[hybrid DFT (HSE06)] In2Zn12ZrHf (#139), on the lattice of HfZrPd12In2: DOS near E_F (about ±0.4 eV) = 0.373 states/eV per atom
[DFT-LDA] Si5Se7 (#12) (remark: doubtful: the average over energy may be far from the value at the Fermi level itself, and can even change the other way): DOS near E_F (about ±0.4 eV) = 0.293 states/eV per atom
[DFT-LDA] GaBN2 (#39): calculated direct band gap = 3.287 eV
[DFT (r2SCAN)] Cd6BeS7 (#160): conduction-band effective mass = 0.18 m0
[MACE-MPA-0 (machine-learned potential)] chalcopyrite GaAgTe2, +1.5% biaxial strain in the (001) plane: volume per atom = 32.1 Å3/atom [experiment: unstrained GaAgTe2 (I-42d): volume = 29.51 Å³/atom (diffraction)]
[DFT (PBEsol)] Ni2CuGa (P4/mmm), on the lattice of Ni2CuSn: bulk modulus B = 94 GPa
[vdW-DF-cx] LaCuO3 (R-3c), +0.5% biaxial strain in the (0001) plane: volume per atom = 11.5 Å3/atom [experiment: unstrained LaCuO3 (R-3c): volume = 11.54 Å³/atom (diffraction)]
[hybrid DFT (HSE06)] B2 NiMn (Pm-3m), +0.5% biaxial strain in the (001) plane: calculated bandgap = 0.00 eV [experiment: unstrained NiMn (L1_0, P4/mmm): band gap = 0 eV (a metal, no gap)]
[DFT (r2SCAN)] beta-TiAl2O5 (#63), +1% uniaxial strain along [001]: directional harmonic mean hole mass ⟨1/m_h*⟩⁻¹ = 1.075 m0, E_strained − E_unstrained = 0.636 meV atom⁻¹, uniaxial stress (tension positive) = 2.292 GPa
[MS2] HfNa2Cs2Se4 (#21) (remark: doubtful: it includes the strain energy of another functional's geometry): E_f = -1.33 eV per atom
[HSE06+D3] ZrSn3Se8 (P-3m1), +2.25% shear strain between [11-20] and [0001]: calculated bandgap = 0.92 eV
[TASK] Ga2Se2S (#160) (remark: doubtful: the cells may differ in a second way, such as a distortion that only some of them made, so their differences needn't come from the stated change): conduction-band effective mass = 0.36 m0